{"formula": "trigonal Cd₃Mg₂O₈Zn₃", "sg": "P3m1", "case": "under biaxial strain of +2.4% in the (112̄0) plane", "xc": "DFT-PBEsol", "lattice constant a [Å]": 3.393, "lattice constant c [Å]": 22.57, "density [g/cm³]": 5.380, "mean distance to the nearest neighbour [Å]": 2.018, "shortest distance from Cd to its first shell of neighbours [Å]": 2.162, "longest distance from Cd to its first shell of neighbours [Å]": 2.228}
{"formula": "InAg7O4", "sg": "C2/m", "case": "at 10 GPa", "xc": "DFT-PBE", "lattice constant a [Å]": 6.358, "lattice constant b [Å]": 5.838, "lattice constant c [Å]": 11.04, "density [g/cm³]": 7.990, "mean distance to the nearest neighbour [Å]": 2.077, "shortest distance from In to its first shell of neighbours [Å]": 2.239}
{"formula": "cubic Co₅CuS₈", "sg": "F4̄3m", "xc": "DFT-PBEsol", "lattice constant a [Å]": 9.233, "density [g/cm³]": 5.187, "mean distance to the nearest neighbour [Å]": 2.169, "shortest distance from Cu to its first shell of neighbours [Å]": 2.198, "longest distance from Cu to its first shell of neighbours [Å]": 2.198}
{"formula": "orthorhombic Ag₂NiSn", "sg": "Pmm2", "case": "under biaxial strain of +4.5% in the (001) plane", "xc": "DFT-PBEsol", "lattice constant a [Å]": 4.747, "lattice constant b [Å]": 6.169, "lattice constant c [Å]": 4.558, "density [g/cm³]": 9.782, "mean distance to the nearest neighbour [Å]": 2.719, "shortest distance from Ni to its first shell of neighbours [Å]": 2.709}
{"formula": "low cristobalite (O₂Si)", "observed": "a = 4.97, c = 6.94 Å (low-cristobalite), density 2.26 g/cm³ (cristobalite, X-ray density, phase in fly ash sintered at 1200 C, X-ray diffraction)", "xc": "DFT-PBE", "lattice constant a [Å]": 5.092, "lattice constant c [Å]": 7.111, "density [g/cm³]": 2.165, "mean distance to the nearest neighbour [Å]": 1.625, "shortest distance from Si to another atom [Å]": 1.625}
{"formula": "orthorhombic CrMoO₄", "sg": "Cmm2", "case": "[100] axis strained uniaxially by +2%", "xc": "DFT-PBE", "lattice constant a [Å]": 6.679, "lattice constant b [Å]": 6.754, "lattice constant c [Å]": 2.837, "density [g/cm³]": 5.500, "mean distance to the nearest neighbour [Å]": 1.957, "shortest distance from O to its first shell of neighbours [Å]": 1.954}
{"formula": "trigonal ReSTe₃V", "sg": "P3m1", "case": "at 4 gigapascals", "xc": "r2SCAN+D3(BJ)", "lattice constant a [Å]": 3.382, "lattice constant c [Å]": 12.62, "density [g/cm³]": 8.658, "mean distance to the nearest neighbour [Å]": 2.562, "shortest distance from V to its first shell of neighbours [Å]": 2.340, "longest distance from V to its first shell of neighbours [Å]": 2.340}
{"formula": "monoclinic GeN₂OSi", "sg": "Cm", "xc": "DFT-PBEsol", "lattice constant a [Å]": 10.20, "lattice constant b [Å]": 2.983, "lattice constant c [Å]": 4.781, "density [g/cm³]": 3.722, "mean distance to the nearest neighbour [Å]": 1.704, "β of the conventional cell [°]": 117.4}
{"formula": "monoclinic S₃SeSn₂", "sg": "Cm", "case": "under biaxial strain of -1.2% in the (100) plane", "xc": "PBE+D3(BJ)", "lattice constant a [Å]": 24.59, "lattice constant b [Å]": 3.667, "lattice constant c [Å]": 6.343, "density [g/cm³]": 4.957, "mean distance to the nearest neighbour [Å]": 2.595, "shortest distance from Sn to its first shell of neighbours [Å]": 2.570}
{"formula": "trigonal Cu₂MgO₃", "sg": "P3m1", "case": "at 16 gigapascals", "xc": "DFT-PBEsol", "lattice constant a [Å]": 3.121, "lattice constant c [Å]": 7.333, "density [g/cm³]": 5.351, "mean distance to the nearest neighbour [Å]": 1.877, "mean distance from the Cu site to its 4 nearest neighbours [Å]": 1.886}
{"formula": "AlB3As4", "sg": "Imm2", "xc": "r2SCAN+D3(BJ)", "lattice constant a [Å]": 3.511, "lattice constant b [Å]": 24.65, "lattice constant c [Å]": 5.812, "density [g/cm³]": 4.741, "mean distance to the nearest neighbour [Å]": 2.081, "shortest distance from As to its first shell of neighbours [Å]": 1.902}
{"formula": "L10 AgAu", "xc": "DFT-PBE", "lattice constant a [Å]": 2.910, "lattice constant c [Å]": 4.210, "density [g/cm³]": 14.20, "mean distance to the nearest neighbour [Å]": 2.910, "shortest distance from Au to its first shell of neighbours [Å]": 2.910, "longest distance from Au to its first shell of neighbours [Å]": 2.944}
{"formula": "monoclinic O₇Sc₂Ti₂", "sg": "C2/m", "case": "under biaxial strain of +1.5% in the (010) plane", "xc": "DFT-r2SCAN", "lattice constant a [Å]": 6.469, "lattice constant b [Å]": 8.760, "lattice constant c [Å]": 5.259, "density [g/cm³]": 3.371, "mean distance to the nearest neighbour [Å]": 1.882, "shortest distance from Sc to its first shell of neighbours [Å]": 2.061}
{"formula": "Sr2RhO2S2", "sg": "Imm2", "case": "-0.75% uniaxial strain along [001]", "xc": "DFT-PBE", "lattice constant a [Å]": 4.028, "lattice constant b [Å]": 4.553, "lattice constant c [Å]": 14.21, "density [g/cm³]": 4.768, "mean distance to the nearest neighbour [Å]": 2.284, "shortest distance from S to its first shell of neighbours [Å]": 2.353}
{"formula": "orthorhombic Co₈Fe₂MnNi", "sg": "Cmm2", "case": "under biaxial strain of -2.4% in the (001) plane", "xc": "DFT-PBE", "lattice constant a [Å]": 3.458, "lattice constant b [Å]": 10.37, "lattice constant c [Å]": 7.334, "density [g/cm³]": 8.797, "mean distance to the nearest neighbour [Å]": 2.435, "shortest distance from Mn to its first shell of neighbours [Å]": 2.472}
{"formula": "monoclinic CGe₄Si₃", "sg": "Cm", "case": "under biaxial strain of -2.4% in the (001) plane", "xc": "DFT-r2SCAN", "lattice constant a [Å]": 13.49, "lattice constant b [Å]": 3.667, "lattice constant c [Å]": 6.492, "density [g/cm³]": 4.445, "mean distance to the nearest neighbour [Å]": 2.158, "shortest distance from Si to its first shell of neighbours [Å]": 1.939}
{"formula": "trigonal Se₄SnTi", "sg": "P3m1", "case": "[0001] axis strained uniaxially by +2.25%", "xc": "PBE+D3(BJ)", "lattice constant a [Å]": 3.669, "lattice constant c [Å]": 12.32, "density [g/cm³]": 5.578, "mean distance to the nearest neighbour [Å]": 2.637, "shortest distance from Ti to its first shell of neighbours [Å]": 2.585, "longest distance from Ti to its first shell of neighbours [Å]": 2.592}
{"formula": "rhombohedral C₃Hf₂NTi₂", "sg": "R3m", "case": "at 6 gigapascals", "xc": "DFT-PBE", "lattice constant a [Å]": 3.152, "lattice constant c [Å]": 30.64, "density [g/cm³]": 9.502, "mean distance to the nearest neighbour [Å]": 2.198, "shortest distance from N to its first shell of neighbours [Å]": 2.228, "longest distance from N to its first shell of neighbours [Å]": 2.249}
{"formula": "In2S3", "sg": "I41/amd", "observed": "a = 7.607, c = 32.301 Å (80 K, high-resolution powder XRD), density 4.61 g/cm³ (β)", "xc": "DFT (LDA)", "lattice constant a [Å]": 7.567, "lattice constant c [Å]": 32.21, "density [g/cm³]": 4.694, "mean distance to the nearest neighbour [Å]": 2.494, "shortest distance from In to its first shell of neighbours [Å]": 2.456, "longest distance from In to its first shell of neighbours [Å]": 2.669}
{"formula": "SrCaSTe", "sg": "R3m", "case": "-1% uniaxial strain along [0001]", "xc": "DFT-PBE", "lattice constant a [Å]": 4.397, "lattice constant c [Å]": 21.50, "density [g/cm³]": 3.977, "mean distance to the nearest neighbour [Å]": 3.035, "shortest distance from S to its first shell of neighbours [Å]": 2.973, "longest distance from S to its first shell of neighbours [Å]": 3.049}
{"formula": "tetragonal Bi₂O₂Se", "sg": "I4/mmm", "case": "at 3 gigapascals", "observed": "Bi2O2Se (tetragonal layered, I4/mmm) at ambient pressure: a = 3.88, c = 12.16 Å", "xc": "DFT-PBE", "lattice constant a [Å]": 3.889, "lattice constant c [Å]": 12.19, "density [g/cm³]": 9.526, "mean distance to the nearest neighbour [Å]": 2.515, "shortest distance from Se to its first shell of neighbours [Å]": 3.271, "longest distance from Se to its first shell of neighbours [Å]": 3.889}
{"formula": "MnBi2Se2Te2", "sg": "R3m", "xc": "PBE+D3(BJ)", "lattice constant a [Å]": 4.162, "lattice constant c [Å]": 38.97, "density [g/cm³]": 7.549, "mean distance to the nearest neighbour [Å]": 2.867, "shortest distance from Bi to its first shell of neighbours [Å]": 2.868, "longest distance from Bi to its first shell of neighbours [Å]": 3.219}
{"formula": "rhombohedral AlGaLaO₆Y", "sg": "R3", "case": "under biaxial strain of -1.5% in the (0001) plane", "xc": "DFT-PBE", "lattice constant a [Å]": 5.375, "lattice constant c [Å]": 13.35, "density [g/cm³]": 6.273, "mean distance to the nearest neighbour [Å]": 1.995, "shortest distance from La to its first shell of neighbours [Å]": 2.371, "longest distance from La to its first shell of neighbours [Å]": 2.371}
{"formula": "rhombohedral C₂TaTi", "sg": "R3m", "xc": "DFT-PBE", "lattice constant a [Å]": 3.386, "lattice constant c [Å]": 16.55, "density [g/cm³]": 7.665, "mean distance to the nearest neighbour [Å]": 2.064}